{"formula": "CoSc3N", "sg": "Pm-3m", "xc": "LDA", "theoretical band gap [eV]": 0.00}
{"formula": "hafnium zirconium titanium selenide HfZrTiSe6", "sg": "P312", "xc": "HSE06+D3(BJ)", "theoretical band gap [eV]": 0.37}
{"formula": "Sr-Pt-Ga compound SrPtGa", "sg": "P63/mmc", "xc": "vdW-DF2", "theoretical band gap [eV]": 0.00}
{"formula": "WGe5C6", "sg": "C222", "case": "keeping the WSi5C6 lattice", "xc": "HSE06", "theoretical band gap [eV]": 0.00}
{"formula": "lithium thorium tin selenide Li2ThSnSe4", "sg": "P2/m", "xc": "HSE06", "theoretical band gap [eV]": 1.32}
{"formula": "wurtzite-stannite MgCu2SiSe4", "xc": "vdW-DF3-opt1", "theoretical band gap [eV]": 0.81}
{"formula": "strontium ruthenium oxide SrRu2O6", "sg": "P-31m", "case": "biaxially strained by -4.5% in the (0001) plane", "xc": "PBEsol", "theoretical band gap [eV]": 0.00, "experiment": "unstrained SrRu2O6 (P-31m): band gap 0.4 eV (single crystal, 10 K, Ru L3 RIXS)"}
{"formula": "titanium vanadium molybdenum oxide TiVMo2O6", "sg": "R3", "case": "biaxially strained by +3.6% in the (0001) plane", "xc": "vdW-DF-C09", "theoretical band gap [eV]": 0.00}
{"formula": "Cu2CdPbSe2Te2", "sg": "Fmm2", "case": "at a pressure of 2 GPa", "xc": "HSE06", "theoretical band gap [eV]": 0.00}
{"formula": "K2NiF4-type Ba2ZrO4", "xc": "LDA", "theoretical band gap [eV]": 3.00}
{"formula": "B20 ruthenium monosilicide", "case": "under uniaxial strain of +3% in the [001] direction", "xc": "TASK", "remark": "doubtful: the gap is so narrow that the bands may be crossed or inverted", "theoretical band gap [eV]": 0.11, "experiment": "unstrained RuSi (P213): band gap 0.31 eV (activated resistivity)"}
{"formula": "TeSeO6", "sg": "R-3", "xc": "LDA", "theoretical band gap [eV]": 1.18}
{"formula": "Ca-Mg-La compound CaMgLa2", "sg": "Fm-3m", "xc": "HSE06", "theoretical band gap [eV]": 0.00}
{"formula": "InBr2I", "sg": "P63/mmc", "xc": "AM05", "theoretical band gap [eV]": 1.33}
{"formula": "Rh2O3(II)-type indium oxide", "case": "under uniaxial strain of +1.5% in the [010] direction", "xc": "GW (G0W0@PBE)", "theoretical band gap [eV]": 1.78, "experiment": "unstrained In2O3 (Ia-3): band gap 2.89 eV"}
{"formula": "titanium platinum silicide TiPtSi", "sg": "F-43m", "xc": "DD-r2SCANH", "theoretical band gap [eV]": 1.40}
{"formula": "barium lutetium oxide Ba3Lu4O9", "sg": "R3", "xc": "HSE06", "theoretical band gap [eV]": 5.00, "experiment": "band gap 5.64 eV (powder, diffuse reflectance)"}
{"formula": "Y-Zn-Al-Ga compound Y6Zn3AlGa2", "sg": "Immm", "xc": "HSE06", "theoretical band gap [eV]": 0.00}
{"formula": "RbNa2SbSeS3", "sg": "Cm", "case": "on the lattice of CsNa2SbSeS3", "xc": "evGW@r2SCAN", "theoretical band gap [eV]": 4.73}
{"formula": "Cd4SSe3", "sg": "Pmmm", "xc": "r2SCAN", "remark": "doubtful: so small a gap may close between the k-points", "theoretical band gap [eV]": 0.08}
{"formula": "silver nitrate", "sg": "R-3c", "xc": "HSE06", "theoretical band gap [eV]": 3.65}
{"formula": "Cs2YbCl4", "sg": "I4/mmm", "case": "+1.5% biaxial strain in the (001) plane", "xc": "TASK", "remark": "4f levels left out", "theoretical band gap [eV]": 7.81}
{"formula": "Ti-Sn compound Ti3Sn", "sg": "Pm-3m", "case": "under uniaxial strain of +1% in the [111] direction, other dimensions fixed", "xc": "PBEsol", "theoretical band gap [eV]": 0.00}
{"formula": "magnesium tungstate", "sg": "Cmcm", "xc": "optPBE-vdW", "theoretical band gap [eV]": 4.58, "experiment": "MgWO4 (wolframite, monoclinic, P2/c): band gap 4.06 eV"}
{"formula": "rubidium sodium lithium sulfide Rb2NaLiS2", "sg": "P-4m2", "xc": "LDA", "theoretical band gap [eV]": 2.43}
{"formula": "beta-nickel monoaluminide", "case": "under uniaxial strain of -2% in the [110] direction", "xc": "WC", "theoretical band gap [eV]": 0.00, "experiment": "unstrained NiAl (CsCl structure, Pm-3m): band gap 0 eV (metallic, no gap)"}
{"formula": "half-Heusler lithium zinc nitride", "xc": "rVV10", "theoretical band gap [eV]": 0.42, "experiment": "band gap 1.91 eV (at an unstated temperature)"}
{"formula": "InGaB2N4", "sg": "I-42m", "case": "at a pressure of 3 GPa", "xc": "HSE06", "theoretical band gap [eV]": 3.37}
{"formula": "Ni-Pt compound Ni2Pt", "sg": "P-3m1", "xc": "r2SCAN", "theoretical band gap [eV]": 0.00}
{"formula": "GaAlBi2", "sg": "I-42d", "xc": "HSE06", "theoretical band gap [eV]": 0.00}
{"formula": "W2Cu", "sg": "P-3m1", "xc": "BEEF-vdW", "theoretical band gap [eV]": 0.00}
{"formula": "GeBi2SeTe3", "sg": "R3m", "xc": "HSE06", "remark": "doubtful", "theoretical band gap [eV]": 0.28}